DFT results

| Compound | Space group | Functional | Remark | Result | observed |
|---|---|---|---|---|---|
| PrY3S6 | P21/m, no. 11 | DFT (r2SCAN) | - | maximum phonon wavenumber 362 cm-1; zone-center wavenumber νLO of the highest longitudinal mode 362 cm-1; mean vibrational frequency 193 cm-1; Debye characteristic temperature from the first moment of the phonon spectrum 370 K; largest gap in the vibrational density of states (VDOS) 0 cm-1; energy of zero-point lattice vibrations 35.9 meV atom⁻¹ | - |
| CrMoF6 | R-3, no. 148 | r²SCAN+U | - | maximum phonon wavenumber 673 cm-1; zone-center wavenumber νLO of the highest longitudinal mode 673 cm-1; mean vibrational frequency 313 cm-1; Debye characteristic temperature from the first moment of the phonon spectrum 601 K; largest gap in the vibrational density of states (VDOS) 53 cm-1; energy of zero-point lattice vibrations 58.2 meV atom⁻¹ | - |
| Y3WO6(BO3) | P63, no. 173 | DFT (r2SCAN) | - | maximum phonon wavenumber 1382 cm-1; zone-center wavenumber νLO of the highest longitudinal mode 1382 cm-1; mean vibrational frequency 418 cm-1; Debye characteristic temperature from the first moment of the phonon spectrum 802 K; largest gap in the vibrational density of states (VDOS) 323 cm-1; energy of zero-point lattice vibrations 77.7 meV atom⁻¹ | - |
| BaSrMnO4 | I4mm, no. 107 | r²SCAN+U | - | maximum phonon wavenumber 708 cm-1; zone-center wavenumber νLO of the highest longitudinal mode 603 cm-1; mean vibrational frequency 293 cm-1; Debye characteristic temperature from the first moment of the phonon spectrum 563 K; largest gap in the vibrational density of states (VDOS) 55 cm-1; energy of zero-point lattice vibrations 54.6 meV atom⁻¹ | - |
| MgMn3Se4 | Pmn21, no. 31 | r²SCAN+rVV10 | - | maximum phonon wavenumber 305 cm-1; zone-center wavenumber νLO of the highest longitudinal mode 305 cm-1; mean vibrational frequency 161 cm-1; Debye characteristic temperature from the first moment of the phonon spectrum 310 K; largest gap in the vibrational density of states (VDOS) 31 cm-1; energy of zero-point lattice vibrations 30.0 meV atom⁻¹ | - |
| NdSF | P4/nmm, no. 129 | DFT (r2SCAN) | - | maximum phonon wavenumber 413 cm-1; zone-center wavenumber νLO of the highest longitudinal mode 409 cm-1; mean vibrational frequency 211 cm-1; Debye characteristic temperature from the first moment of the phonon spectrum 406 K; largest gap in the vibrational density of states (VDOS) 6 cm-1; energy of zero-point lattice vibrations 39.3 meV atom⁻¹ | - |
| Co(VO)2(PO4)2 | P21/c, no. 14 | r²SCAN+U | - | maximum phonon wavenumber 1194 cm-1; zone-center wavenumber νLO of the highest longitudinal mode 1194 cm-1; mean vibrational frequency 483 cm-1; Debye characteristic temperature from the first moment of the phonon spectrum 926 K; largest gap in the vibrational density of states (VDOS) 131 cm-1; energy of zero-point lattice vibrations 89.8 meV atom⁻¹ | - |
| PbSe2 | I4/mcm | r²SCAN+rVV10 | has imaginary modes; may be too low, without LO-TO splitting | maximum phonon wavenumber 272 cm-1 | - |
| GaAlBi2 | R3m, no. 160 | r²SCAN+rVV10 | may be too low, without LO-TO splitting | maximum phonon wavenumber 307 cm-1 | - |
| LiSrC3O3N3 | C2/c, no. 15 | DFT (r2SCAN) | - | maximum phonon wavenumber 1604 cm-1; zone-center wavenumber νLO of the highest longitudinal mode 1604 cm-1; mean vibrational frequency 653 cm-1; Debye characteristic temperature from the first moment of the phonon spectrum 1252 K; largest gap in the vibrational density of states (VDOS) 158 cm-1; energy of zero-point lattice vibrations 121.4 meV atom⁻¹ | - |
| Gd2GeO5 | P21/c | DFT (r2SCAN) | - | maximum phonon wavenumber 863 cm-1; zone-center wavenumber νLO of the highest longitudinal mode 852 cm-1; mean vibrational frequency 339 cm-1; Debye characteristic temperature from the first moment of the phonon spectrum 650 K; largest gap in the vibrational density of states (VDOS) 129 cm-1; energy of zero-point lattice vibrations 63.0 meV atom⁻¹ | - |
| LiSrBO3 | P21/c, no. 14 | DFT (r2SCAN) | - | maximum phonon wavenumber 1366 cm-1; zone-center wavenumber νLO of the highest longitudinal mode 1366 cm-1; mean vibrational frequency 472 cm-1; Debye characteristic temperature from the first moment of the phonon spectrum 906 K; largest gap in the vibrational density of states (VDOS) 292 cm-1; energy of zero-point lattice vibrations 87.9 meV atom⁻¹ | - |
| Zn2NiSeO6 | C2/c, no. 15 | r²SCAN+U | - | maximum phonon wavenumber 743 cm-1; zone-center wavenumber νLO of the highest longitudinal mode 743 cm-1; mean vibrational frequency 382 cm-1; Debye characteristic temperature from the first moment of the phonon spectrum 732 K; largest gap in the vibrational density of states (VDOS) 31 cm-1; energy of zero-point lattice vibrations 71.0 meV atom⁻¹ | - |
| Ba2Ca2Cu3HgO8 | P4/mmm | DFT (r2SCAN) | may be too low, without LO-TO splitting | maximum phonon wavenumber 641 cm-1 | - |
| KMgBi | P4/nmm | r²SCAN+rVV10 | - | maximum phonon wavenumber 261 cm-1; zone-center wavenumber νLO of the highest longitudinal mode 256 cm-1; mean vibrational frequency 124 cm-1; Debye characteristic temperature from the first moment of the phonon spectrum 238 K; largest gap in the vibrational density of states (VDOS) 43 cm-1; energy of zero-point lattice vibrations 23.1 meV atom⁻¹ | Debye temperature = 212 K (single crystal, calorimetric, T^3 term of heat capacity) |
| LaVO3 | P21/c, no. 14 | r²SCAN+U | - | maximum phonon wavenumber 678 cm-1; mean vibrational frequency 319 cm-1; Debye characteristic temperature from the first moment of the phonon spectrum 612 K; largest gap in the vibrational density of states (VDOS) 67 cm-1; energy of zero-point lattice vibrations 59.3 meV atom⁻¹; gravimetric heat capacity at constant volume (298 K) 0.421 J/g·K | LaVO3 (Pnma): Debye temperature = 235 K |